Simulation summary

- Mg3ZnO4 (Pm-3m): revPBE+D3(BJ) theoretical minimum direct energy gap 3.461 eV
- full-Heusler Li2NaSb (Fm-3m): PBEsol0 theoretical minimum direct energy gap 3.547 eV
- ordered MoS1.25Se0.75 (P3m1, no. 156): HSE06@PBE theoretical minimum direct energy gap 1.350 eV
- cubic antiperovskite Ca3GeO: hybrid DFT (HSE06) theoretical minimum direct energy gap 0.606 eV; vs experiment: Ca3GeO (Imma): optical gap 0.8 eV (from a Tauc plot for a direct gap, at room temperature, by diffuse reflectance, on a pressed powder)
- BiTaO4 (Cmmm, no. 65): DFT (LDA) theoretical minimum direct energy gap 1.809 eV; vs experiment: BiTaO4 (P-1): band gap 3.06 eV (powder, UV-vis diffuse reflectance)
- BeMg3Hg3Se7 (R3m, no. 160), using the BeMg3Hg3S7 cell parameters: DFT (LDA) theoretical minimum direct energy gap 0.334 eV
- BiSbN2F2, sheet, on the lattice of BiAsN2F2: HSE06+D3(BJ) theoretical minimum direct energy gap 3.064 eV
- YbMg2Sb2 (P-3m1, no. 164), biaxially strained by +0.75% in the (0001) plane: DFT (PBEsol) (remark: 4f levels left out) theoretical minimum direct energy gap 1.205 eV
- Sn4Ge4Te9S3 (P1): HSE06@PBE theoretical minimum direct energy gap 0.910 eV
- Zn2SnSiO6 (R3), +2.25% shear strain between [0001] and [1-100]: DFT (PBE) theoretical minimum direct energy gap 1.787 eV
- SnGeSeTe (R3m, no. 160), +3% strain along [0001], no Poisson relaxation: HSE06@PBE theoretical minimum direct energy gap 0.780 eV
- ordered MgSe0.8Te0.2 (I-4m2, no. 119): PBE0 theoretical minimum direct energy gap 3.662 eV
- WMo3S4Se4 (Pm, no. 6): HSE06@PBE theoretical minimum direct energy gap 1.613 eV
- Y2GeSiO7 (Cm, no. 8): DFT (LDA) theoretical minimum direct energy gap 4.214 eV
- YScAlInN4 (Cm, no. 8), -2.4% [001] uniaxial strain: DFT (r2SCAN) theoretical minimum direct energy gap 2.221 eV
- ordered NaCl0.8Br0.2 (R-3m, no. 166): PBE+D3(BJ) theoretical minimum direct energy gap 4.292 eV